| formula | symmetry | case | experiment | method | result |
|---|---|---|---|---|---|
| Pb2BrF3 | Pmn21 | - | - | HSE06 | computed energy gap 4.38 eV |
| ordered Na0.5Li0.5AuSi | Imm2 | - | - | r2SCAN | crystal density 7.42 g/cm^3; cohesive energy per atom 3.48 eV atom⁻¹; electronic DOS g(E_F) 0.24 per eV per atom |
| PtLi2P | P63/mmc | - | - | r2SCAN | elastic shear modulus 34 GPa; Young's modulus 88 GPa |
| Cd2Y | I4/mmm | - | - | r2SCAN | magnetization M 0.00 μB/atom |
| Os7La2 | R-3m | treated as non-magnetic | - | r2SCAN | ΔH_f 0.19 eV atom⁻¹ |
| Ni2BiNaO6 | P312 | - | - | HSE06 | computed energy gap 2.44 eV |
| Ni3Mn3GeAs2 | P3m1 | - | - | r2SCAN | magnetization M 1.25 μB/atom |
| CaKH3 | Pnma | - | - | HSE06 | computed E_g (direct) 4.54 eV |
| Al2SrP2 | P63/mmc | - | - | HSE06 | ΔH_f -0.83 eV atom⁻¹ |
| LaRbO2 | R-3m | - | - | r²SCAN+U | crystal density 5.38 g/cm^3; E_hull (compound itself excluded from the hull) -118 meV atom⁻¹ |
| Cs3Si3P5 | Pmm2 | - | - | HSEsol | computed E_g (direct) 0.94 eV; crystal density 3.64 g/cm^3; E_hull (compound itself excluded from the hull) 111 meV atom⁻¹ |
| Ba2YInSe5 | Cmc21 | - | volume 29.37 Å³/atom (153 K, diffraction) | PBE | mean atomic volume 30.8 Å³ per atom |